* S4 Sc2 Sn1 (Cmcm, orthorhombic): DFT-PBEsol energy of formation -1.52 eV per atom
* Au4 Si1 (I-42m, tetragonal): DFT-HSE06 (remark: doubtful: it includes the strain energy of another functional's geometry) energy of formation -0.02 eV per atom
* Ag3VS3Te (R3m): DFT-HSE06 energy of formation -0.44 eV per atom
* LuCuO2 (R-3m): DFT (LDA) energy of formation -2.58 eV per atom
* C1 Hg1 Mn2 (R-3m, rhombohedral): mBEEF (remark: doubtful: it includes the strain energy of another functional's geometry) energy of formation 0.05 eV per atom
* Nb1 Pt1 S2 Se2 (Cm, monoclinic): BEEF-vdW (remark: doubtful: it includes the strain energy of another functional's geometry) energy of formation -0.56 eV per atom
* Fe1 Sc2 Sn2 Tl4 (I4/mmm, tetragonal): DFT-HSE06 (remark: doubtful: it relaxed to a cell whose proportions differ from the given one's by over 8%) energy of formation -0.03 eV per atom
* TaTi2S2Se4 (P3m1): MACE-MPA-0 (machine-learned potential) (remark: doubtful: it includes the strain energy of another functional's geometry) energy of formation -1.01 eV per atom
* Pb3 S5 Zn2 (I4/mmm, tetragonal): MACE-MPA-0 (machine-learned potential) energy of formation -0.45 eV per atom
* Co2 Ni4 Pd1 Pt1 (Pmmm, orthorhombic): DFT-PBEsol energy of formation 0.00 eV per atom
* Ag1 Co2 Cu2 In1 (P-6m2, hexagonal): SevenNet-l3i5 (machine-learned potential) energy of formation 0.26 eV per atom
* C1 Nb1 Ti1 (P-3m1, trigonal), P-3m1 ordered phase, 12% dissimilar pairs: r²SCAN+rVV10 (remark: doubtful: it includes the strain energy of another functional's geometry) energy of formation -0.68 eV per atom
* Ir1 Se4 V1 (C2/m, monoclinic): r²SCAN+rVV10 (remark: doubtful: it includes the strain energy of another functional's geometry) energy of formation -0.52 eV per atom
* C3H5NTe2 (P-1, triclinic): rVV10 energy of formation 0.09 eV per atom
* Co2 Fe1 Ni2 Pt5 (P2/m, monoclinic): DFT-HSE06 energy of formation -0.48 eV per atom
* Au2 Bi1 In1 (Pmmm, orthorhombic): DFT-PBEsol energy of formation -0.05 eV per atom
* HfZr2TiN4 (Fmmm): DFT-r2SCAN energy of formation -1.90 eV per atom
* Pt3 V1 (P6_3/mmc, hexagonal): DFT-PBEsol energy of formation -0.46 eV per atom [experiment: Pt3 V1 (I4/mmm): formation enthalpy = -110 kJ/mol, or -0.284 eV/atom (direct synthesis calorimetry at 1473 K)]
* PtCuGaMg (F-43m): vdW-DF2 (remark: doubtful: it includes the strain energy of another functional's geometry) energy of formation -0.34 eV per atom
* Au1 Pd3 (Cmmm, orthorhombic): PET-OMAD-S (machine-learned potential) energy of formation -0.04 eV per atom
* Nb3Co3Pt2 (Pmm2): DFT-r2SCAN (remark: doubtful) energy of formation -0.22 eV per atom
* PbCu2GeO4 (I222): DFT-HSE06 energy of formation -1.06 eV per atom
* Al5 Pt3 (Cmmm, orthorhombic): DFT-HSE06 (remark: doubtful: it includes the strain energy of another functional's geometry) energy of formation -0.87 eV per atom
* Au1 Cu2 Hf3 Zn3 (P-62m, hexagonal): MACE-MPA-0 (machine-learned potential) (remark: doubtful: it relaxed to a cell whose proportions differ from the given one's by over 8%) energy of formation -0.26 eV per atom